Calculated properties

Task: estimate the DFT-PBE result for GaAlP2 [P-4m2].
Answer: Debye temperature from elastic constants 473.3 K

Q: What does MACE-MPA-0 (machine-learned potential) give for hexagonal InPbSi [P6_3/mmc] (1.5 GPa)?
A: The V/N is 25 Å^3/atom.

Q: What does HSE06@PBE give for monoclinic Mg2ZnCl6 [C2/m] (fixed Mg2CdCl6 cell)?
A: The theoretical electronic band gap is 5.7 eV.

Q: What does DFT-PBE give for bcc Ta?
A: The mean density of states in a window of roughly ±0.2 eV centred on E_F is 1.356 states/eV per atom and the Fermi velocity averaged over the Fermi surface is 5.852 10⁵ m/s.

Task: estimate the GFN1-xTB (tight binding) result for GaN.
Answer: elastic modulus C44 42.48 GPa, Poisson's ratio (Hill) 0.270, Vickers hardness H_V from an empirical formula 7.989 GPa, polycrystalline longitudinal sound velocity 5.597 km s⁻¹, isotropic aggregate V_S 3.140 km s⁻¹ and Debye temperature from elastic constants 443.0 K
When GaN (P63mc) is measured, the C44 is 101 GPa (wurtzite), the Poisson's ratio is 0.183 (298 K), the microindentation hardness is 10.2 GPa (wurtzite), the longitudinal speed of sound is 8 km/s (wurtzite), the transverse speed of sound is 4.444 km/s (single crystal, average of measured single-crystal elastic constants) and the Debye temperature is 636 K (wurtzite, 0 K, from elastic constants, derived from measured elastic constants).

Task: estimate the DFT (r2SCAN) result for TiReSSe3 [P3m1].
Answer: mean density of states in a window of roughly ±0.2 eV centred on E_F 0.476 states/eV per atom, spin polarization near E_F 47.08 % and maximum local spin moment 0.533 Bohr magnetons

Task: estimate the DFT (r2SCAN) result for a sheet of SnS.
Answer: theoretical E_g (direct) 2.090 eV

Q: What does DFT-PBE give for rhombohedral SrZrO3 [R3m] (remark: without LO-TO splitting)?
A: The ω_max(Γ) is 544 cm-1.

Task: estimate the revPBE result for tetragonal MgVPCl [P4/mmm] (fixed MgVPBr cell).
Answer: maximum local spin moment 2.617 Bohr magnetons

Q: What does DFT-PBE give for W2SeO9 [P4/mmm] (at 3 GPa)?
A: The volumetric change is -1.503 %.

Q: What does SevenNet-0 (machine-learned potential) give for rhombohedral Hf5CN4 [R-3m] ((0001) in-plane biaxial strain of -1.5%)?
A: The energy difference ΔE with respect to the unstrained lattice is 6.119 meV atom⁻¹ and the ⟨σ_∥⟩ (tension positive) is -5.558 GPa.

Task: estimate the rVV10 result for GeS2 [Ibam] (-1.2% biaxial strain in the (001) plane).
Answer: V/N 25 Å^3/atom
Experimentally, unstrained GeS2 (I-42d) has a volume of 22.88 Å³/atom (diffraction).

Q: What does DFT (r2SCAN) give for trigonal YScGaN3 [P3m1] (fixed YScInN3 cell)?
A: The average nearest-neighbor distance is 2.318 Å and the ⟨d⟩ from the Ga site to its 6 NNs is 2.283 Å.

Task: estimate the BKS (force field) result for SiO2 [P41212] (at 4 GPa).
Answer: H − H(P63/mmc) -135.4 meV atom⁻¹

Task: estimate the DFT-PBEsol result for Mn2GeMoO7 [Cm] (-2% biaxial strain in the (001) plane).
Answer: unit-cell edge length a 6.394 Å, length of lattice vector b 8.552 Å, lattice constant c 5.168 Å, volumetric mass density 4.681 g/cc, average nearest-neighbor distance 1.822 Å and shortest Ge nearest-neighbour distance 1.751 Å

Task: estimate the optB88-vdW result for WC-type MoP ((0001) in-plane biaxial strain of -2.4%).
Answer: lowest zone-center optical phonon frequency (negative if imaginary) 401.7 cm-1

Q: What does DFT-PBE give for hexagonal MnNbSe4 [P-6m2]?
A: The net magnetic moment μ is 0.5 μB/atom.

Task: estimate the DFT (r2SCAN) result for a two-dimensional structure of Sc2SeTe2 (uniaxial strain ε_yy = +2%, y in-plane and ⊥ shortest lattice vector).
Answer: ionization energy 5.7 eV

Task: estimate the HSE06@PBE result for MgSiAs2O8 [Amm2] (+2% uniaxial strain along [010], other dimensions held).
Answer: theoretical electronic band gap 4.0 eV

Q: What does PBE+D3 give for tetragonal Li4PH [I4_1/a]?
A: The reciprocal of the direction-averaged inverse hole effective mass is 1.177 m₀, the G_H is 15.55 GPa, the Hill-averaged Young's modulus is 40.47 GPa, the elastic modulus C11 is 47.25 GPa and the elastic modulus C12 is 26.82 GPa.

Task: estimate the DFT-PBE result for monoclinic PdNiGe2 [P2_1/c] ((001) in-plane biaxial strain of -1.5%).
Answer: mean density of states in a window of roughly ±0.4 eV centred on E_F 0.330 states/eV per atom, energy difference ΔE with respect to the unstrained lattice 3.245 meV atom⁻¹ and ⟨σ_∥⟩ (tension positive) -2.301 GPa

Task: estimate the PBE+D3(BJ) result for trigonal ordered HfSSe0.5Te0.5 [P3m1] ((0001) in-plane biaxial strain of +2.4%).
Answer: lattice strain perpendicular to the (0001) planes -1.528 %

Q: What does PBE+D3(BJ) give for rhombohedral KBiO2 [R-3m]?
A: The Debye temperature from elastic constants is 314.1 K.

Task: estimate the HSE03 result for a two-dimensional structure of ordered Hf0.5Zr0.5SSe (+2% in-plane biaxial strain).
Answer: theoretical E_g (direct) 1.525 eV